Calculated properties

r2SCAN+U gives LaNiO3 (lanthanum nickel oxide) (P4/mbm) a μ_Ni of 1.18 Bohr magnetons.
r2SCAN+rVV10 predicts that Rb2Te2 (rubidium telluride) (P-62m) has a G of 6.6 GPa, an E of 17.1 GPa, a lateral contraction ratio ν of 0.30, a density of 3.79 g cm⁻³, a modulus of hydrostatic compression of 13.9 GPa and a universal anisotropy factor AU of 0.37.
r2SCAN+rVV10 shifted to the HSE06 gap predicts that RbCuTeBr6 (C2) has a computed optical absorption onset relative to Eg of 0.05 eV, an E_onset (direct absorption, α = 10/μm) of 2.42 eV, a 589 nm absorption coefficient due to k-conserving transitions of 0.00 per μm and an ideal solar cell efficiency η (thickness L = 0.5 μm, direct absorption) of 14.5 %.
r²SCAN predicts that Ce5NdN6 (cerium neodymium nitride) (C2/m) has a D(EF) of 0.87 per eV per atom.
r2SCAN + SOC predicts that Si2H6Se (P4_32_12) has a valence-band spin splitting of 0.00 meV, a coefficient α of the SOC-induced valence-band spin splitting of 0.06 eV Å and a magnitude of the conduction-band spin splitting of 0.00 meV.
r²SCAN predicts that the Y-Cu-Ga compound YCu9Ga2 (I4_1/amd) has an Y 4d orbital occupancy per atom of 2.1, an yttrium 4d band centre (filled states only, Fermi level at zero) of -2.58 eV, a Cu 3d orbital occupancy per atom of 9.7, a copper 3d band centre (filled states only, Fermi level at zero) of -3.25 eV, a Ga 4s orbital occupancy per atom of 1.4 and a gallium 4s band centre (filled states only, Fermi level at zero) of -7.20 eV.
r2SCAN+U predicts that Ti2V4O9 (titanium vanadium oxide) (P-3c1) has an effective mass of conduction electrons within the a–b plane of 32 mₑ and a me* along c of 3.9 mₑ.
r2SCAN+U gives Ca2CrNbO6 (calcium chromium niobium oxide) (Fm-3m) a Cr–O nearest-neighbor distance of 1.93 Å, a Nb–O nearest-neighbor distance of 1.96 Å and a Ca–O nearest-neighbor distance of 2.75 Å.
r²SCAN gives the Cu-Zn compound Cu5Zn7 (C2/m) a ρλ along the worst axis of 9.79 ×10⁻¹⁶ Ω m².
r²SCAN gives the Y-Ir-Ga compound Y4Ir3Ga (Pmm2) a DOS(EF) (with SOC) of 0.59 per eV per atom.
r2SCAN+rVV10 predicts that Ba3Ge4As6 (P2_1/m) has an occupied As 4s band center relative to the valence band maximum of -10.35 eV, an As 4p orbital occupancy per atom of 4.0 and an occupied As 4p band center relative to the valence band maximum of -2.36 eV.
r2SCAN+rVV10 predicts that C21H12OS2 (P2/c) has a S 3p orbital occupancy per atom of 3.6 and an occupied S 3p band center relative to the valence band maximum of -4.34 eV.
r²SCAN predicts that Y2ZrIn3 (P4/mmm) has a volume-normalized absorption cross section of a small nanosphere in water (400–700 nm) of 15 μm²/μm³ and a volume-normalized absorption cross section of a small nanosphere in water (700–1350 nm) of 6.8 μm²/μm³.
r²SCAN predicts that RbGa3P6O20 (C2221) has a P–O nearest-neighbor distance of 1.49 Å, a Ga–O nearest-neighbor distance of 1.81 Å and a Rb–O nearest-neighbor distance of 2.97 Å.
r2SCAN+U gives V2Si2O7 (P-1) an energy above the convex hull of 44 meV atom⁻¹ and a density of 3.77 g cm⁻³.
HSE predicts that BaSn2Te3 (barium tin telluride) (P-3m1) has a computed smallest direct gap of 1.12 eV, a computed SOC-corrected band gap of 0.93 eV and a computed minimum direct band gap with spin-orbit coupling of 0.93 eV.
r²SCAN predicts that the Ba-Eu compound BaEu (P4/nmm) has a mean atomic volume of 54.8 Å3/atom.
r2SCAN + SOC gives the Hf-Fe-Ni compound HfFeNi4 (F-43m) a spin-only magnetisation of 0.66 T.
r²SCAN gives RuO3 (P6322) a K0 of 176 GPa.
HSE gives Sn3Se3S (Cmcm) a computed SOC-corrected band gap of 0.00 eV.
r2SCAN+rVV10 gives Sr2NiIrGe2 (Ibam) a reflectivity at 450 nm of 30 %, a reflectivity at 550 nm of 43 %, a reflectivity at 633 nm of 52 % and a reflectivity at 650 nm of 53 %.
r²SCAN gives the Ca-Mg-Pd compound Ca8MgPd2 (C2/m) a D(EF) of 0.83 per eV per atom.
r²SCAN predicts that the Ca-Ir-Zn-Al compound Ca2Ir3ZnAl4 (P-4m2) has a 3d-projected local density of states at the Fermi level per eV per calcium atom of 0.29, a 5d-projected local density of states at the Fermi level per eV per iridium atom of 0.43, a 3d-projected local density of states at the Fermi level per eV per zinc atom of 0.017 and a 3p-projected local density of states at the Fermi level per eV per aluminum atom of 0.42.
r2SCAN+U predicts that tricobalt tellurate (R3) has a paramagnetic Curie–Weiss temperature of -34 K.
r²SCAN gives Mg4Rh3Ag (I4/mmm) a reflectivity at 450 nm of 51 %, a reflectivity at 550 nm of 59 %, a reflectivity at 633 nm of 63 % and a reflectivity at 650 nm of 64 %.
r²SCAN gives schaurteite (Ca3Ge(SO4)2(OH)6·3H2O) a mean atomic volume of 9.6 Å3/atom. Experimentally, it has a volume of 9.71 Å³/atom (296 K, diffraction).
r²SCAN gives the Ti-Nb-In compound TiNb6In (Pm-3) (remark: metallic, and in good metals electrons carry most of the heat) a ratio of bulk modulus to shear modulus of 3.18, a longitudinal sound velocity of 5.32 km/s, a transverse elastic wave velocity vt of 2.50 km/s, an average speed of sound of 2.82 km/s, a Debye characteristic temperature of 318 K and a minimum lattice contribution to the thermal conductivity of 0.83 W/m·K.
r2SCAN+U gives Mg3V2Si4O14 (C2/c) a me* along c of 14 mₑ.
r²SCAN predicts that Bi2MnS4 (bismuth manganese sulfide) (C2/m) has a K0 of 34 GPa.
r2SCAN+U predicts that BiCrGeO5 (P-1) has a formation energy of -1.90 eV atom⁻¹.
r²SCAN gives ScNb5C3 (scandium niobium carbide) (C2/m) an average QTAIM atomic volume of Sc of 10.1 Å3, an average QTAIM atomic volume of Nb of 16.6 Å3 and an average QTAIM atomic volume of C of 12.5 Å3.
r2SCAN+U shifted to the HSE06 gap predicts that K2Mn3(HPO3)4 (R-3m) has a refractive index for 589 nm light polarised normal to the c axis of 1.68 and a nc(589 nm) of 1.67.